Computed values

Calculations on Cs6K2O [I4/mmm, No. 139] with r²SCAN+rVV10 yield a cell volume per atom of 78.3 Å^3/atom.
With r2SCAN meta-GGA, we obtain for BC4KN4 [I41/a, No. 88] a cell volume per atom of 17.3 Å^3/atom.
With r²SCAN+rVV10, we obtain for As4Ge3 [P-43m, No. 215] a density of 5.35 g/cm3 and a cohesive energy per atom of 3.50 eV per atom.
With r2SCAN meta-GGA, we obtain for E-phase NiSiTi a cell volume per atom of 12.9 Å^3/atom. As measured, NiSiTi (Pnma) has a volume of 13.19 Å³/atom (diffraction).
Calculations on Ti2TaRe [F-43m] with r2SCAN meta-GGA yield a formation enthalpy of -0.26 eV per atom.
Calculations on RuAsTe [P21/c] with r2SCAN meta-GGA yield a density of 8.43 g/cm3, an energy relative to the most stable decomposition products of -50 meV per atom and a cohesive energy per atom of 4.29 eV per atom. In experiments on RuAsTe (P21/c), the density is 8.58 g/cm³ (arsenopyrite type, 298 K, X-ray density).
Calculations on ISbZn2 [Pna21, No. 33] with r2SCAN meta-GGA yield a cell volume per atom of 31.1 Å^3/atom.
With r²SCAN+rVV10, we obtain for In4Pd [P4/mcc, No. 124] a magnetic moment per atom of 0.00 μ_B/atom.
With HSE06 with spin-orbit coupling, we obtain for Mg2PbXe [R-3m, No. 166] an Eg(HSE06) − Eg(HSE06+SOC) of 0.41 eV.
With r2SCAN meta-GGA, we obtain for BeLiO4V [Cmcm, No. 63] a magnetic moment per atom of 0.00 μ_B/atom.
With r²SCAN, from the Fermi surface, we obtain for D022 tantalum trialuminide [I4/mmm, No. 139] a mean plasma frequency of 1.78 eV.
Calculations on H3LiO5Se [Cc, No. 9] with r²SCAN, of the electrons alone, at long wavelengths yield a real part of the refractive index of 1.516 and a birefringence Δn of 0.039.